DFT results

LaRh (space group Cmcm, orthorhombic)
functional: r2SCAN
volume: 24 Å³/atom

Pd2VF7 (space group P42/mnm)
functional: r²SCAN+U
volume: 14 Å³/atom

Ag$_2$BiIO$_6$ (space group R3, rhombohedral)
functional: r²SCAN+rVV10
volume: 14 Å³/atom

YBiIrO$_5$ (space group Pmm2, orthorhombic)
functional: r²SCAN+rVV10
volume: 13 Å³/atom

GeW2O6 (space group I4/mmm)
functional: r2SCAN
volume: 18 Å³/atom

TiTaFe$_4$SnGe (space group P4/mmm, tetragonal)
functional: r2SCAN
volume: 14 Å³/atom

Sr$_2$MgIn$_2$N$_4$ (space group C2/m, monoclinic)
functional: r2SCAN
volume: 16 Å³/atom

Cu$_3$VS$_3$ (space group P4$_2$/mnm, tetragonal)
functional: r²SCAN+rVV10
volume: 17 Å³/atom

beryllium monoxide (space group P4$_2$/mnm, tetragonal)
functional: r2SCAN
volume: 7 Å³/atom
observed: volume = 6.97 Å³/atom (diffraction)

Zn$_2$Al$_2$O$_5$ (space group P2$_1$, monoclinic)
functional: r2SCAN
volume: 10 Å³/atom

Ba$_2$CaY$_2$C$_3$ (space group P6$_3$/mmc, hexagonal)
functional: r2SCAN
volume: 27 Å³/atom

Al$_3$O$_4$ (space group P$\bar{3}$m1, trigonal)
functional: r2SCAN
volume: 12 Å³/atom

NiP$_2$Se$_7$ (space group C2/m, monoclinic)
functional: r²SCAN+rVV10
volume: 25 Å³/atom

Li$_4$Mn$_3$Cr(PO$_4$)$_4$ (space group Pm, monoclinic)
functional: HSE06
volume: 11 Å³/atom

NdHfAl2 (space group R-3m)
functional: r2SCAN
volume: 22 Å³/atom

SnMoO$_4$ (space group C2, monoclinic)
functional: r2SCAN
volume: 19 Å³/atom